Simulation summary

Compound  Symmetry  Case  Method  Remark  Result  lab value
GaS  R3m, no. 160  -  PBE+D3  -  average volume per atom 22 Å3/atom  GaS (P63/mmc): volume 21.57 Å³/atom (diffraction)
TiSnSe4  C2/m  sheet, 1 layer  GGA-PBEsol  -  DOS near E$_F$ (about ±0.2 eV) 0.212 states/eV per atom  -
NiAu  C2/m  (001) surface, 17.1 Å film  vdW-DF-C09  -  net magnetic moment μ 0.2 μB per atom  -
Fe$_3$Co$_2$Pt  P4/mmm, no. 123  (110) face, 7.8-Å-thick slab  SevenNet-0 (machine-learned potential)  -  surface formation energy 1.9 J/m^2  -
SnSSe  Cm, no. 8  -  PBE+D3  -  theoretical bandgap energy 0.8 eV  SnSSe (alloy, P-3m1): band gap 1.59 eV (nanostructure, diffuse reflectance)
Ta$_3$Al$_5$  P4/mmm, no. 123  Si dopant on an Al site ($\mathrm{Si_{Al}}$) (next to 8 Al and 4 Ta), 5% Si-doped  GGA-PBEsol  -  DOS near E$_F$ (about ±0.4 eV) 0.444 states/eV per atom  -
L12 FePd$_3$  -  Mn dopant on a Fe site ($\mathrm{Mn_{Fe}}$), 12.5% Mn-doped  GGA-PBE  -  unit-cell parameter a 3.891 angstrom; mean dopant–neighbour distance over the 12 closest atoms 2.769 angstrom; relative change in mean atomic volume 0.205 %  -
CdHfO$_3$  Cm, no. 8  neutral O vacancy ($\mathrm{V_{O}}$) (site 3 of 6), pure-element reservoirs, 30-atom supercell  r²SCAN+D3(BJ)  doubtful: it includes the strain energy of another functional's geometry  formation energy E$_f$ 4.9 eV  -
beta-InSe  P63/mmc  sheet, 2 layers  PBE+D3(BJ)  -  ionization potential (IP) 5.7 eV  -
Pt  -  -  GGA-PBE  -  Voigt–Reuss–Hill shear modulus 54.24 GPa; VRH-averaged elastic modulus E 151.7 GPa; elastic stiffness c11 307.8 GPa; elastic stiffness c12 220.5 GPa; elastic stiffness c44 62.74 GPa; ν (Hill average) 0.399  shear modulus 64 GPa (approximate, sample dependent), Young's modulus 172 GPa (in tension), C11 346.7 GPa (single crystal, 300 K), C12 254 GPa (extrapolated to 0 K), C44 77 GPa (fcc), Poisson's ratio 0.39 (298 K, annealed)
Li3BN2  I41/amd  -  GGA-PBEsol  -  unit-cell parameter a 6.568 angstrom; lattice parameter c 10.20 angstrom  a = 6.6, c = 10.35 Å (powder XRD)
Hf$_3$S$_4$Se$_2$  -  neutral S-on-Se antisite defect ($\mathrm{S_{Se}}$) (site 1 of 2) in a sheet, 27-atom supercell  GGA-PBE  -  thickness between the outermost atoms 3.086 angstrom; average outward displacement of the defect's nearest neighbors -0.013 angstrom; displacement d$_{max}$ of the most displaced host atom 0.020 angstrom  -
PdNiSi$_2$  P2$_1$/m, no. 11  (010) face, 8.5-Å-thick slab  GGA-PBEsol  -  E$_{vac}$ − E$_F$ 4.8 eV  -
Zr$_{12}$MnNiTe$_4$  P-62m, no. 189  -  revPBE  -  theoretical bandgap energy 0.0 eV  -
CSi5  P-6m2  Sb substituting for Si (site 5 of 5), 1 in 30  AM05  -  DOS near E$_F$ (about ±0.4 eV) 0.171 states/eV per atom  -
In2GaP3  I-4m2  (100) surface, 8.1 Å film  r²SCAN  -  ionization potential (IP) 5.4 eV  -
rock salt BaS  Fm-3m, no. 225  -  HSE  -  theoretical minimum vertical band gap 3.145 eV  smallest direct gap 3.94 eV (NaCl type, single crystal, 2 K, direct gap at X point)
thortveitite (Sc$_2$Si$_2$O$_7$)  C2/m, no. 12  (110) face, 15.4-Å-thick slab  DFT-LDA  -  ionization potential (IP) 7.5 eV  -
WP  P-6m2, no. 187  O dopant on a P site ($\mathrm{O_{P}}$), sublattice concentration 1/18  GGA-PBEsol  -  unit-cell parameter a 3.187 angstrom; lattice parameter c 3.219 angstrom; mean dopant–neighbour distance over the 6 closest atoms 2.453 angstrom; relative change in mean atomic volume -0.664 %  -
Ni$_3$Cd$_2$Sn$_2$  C2/m, no. 12  -  MACE-MPA-0 (machine-learned potential)  -  Voigt–Reuss–Hill shear modulus 28.60 GPa; VRH-averaged elastic modulus E 76.88 GPa  -
ordered ZnS$_{0.5}$Se$_{0.5}$  Cm, no. 8  (010) face, 3.9-Å-thick slab  GGA-PBEsol  -  ionization potential (IP) 5.9 eV  -
ordered CuBr$_{0.75}$Cl$_{0.25}$  P-43m, no. 215  -  HSEsol  doubtful: it includes the strain energy of another functional's geometry  E$_{mix}$ (ref. CuCl and CuBr, both F-43m) 3.303 meV per atom  -
6H-SiC  -  B dopant on a C site ($\mathrm{B_{C}}$) (site 3 of 3), sublattice concentration 1/24  PW91  doubtful: it includes the strain energy of another functional's geometry  ΔE$_{sub}$ 2.1 eV  -
Pb3GeTeSe3  Cm  -  GGA-PBE  -  unit-cell parameter a 8.954 angstrom; lattice parameter b 8.899 angstrom; lattice parameter c 6.211 angstrom; conventional unit-cell parameter β 90.06 degrees  -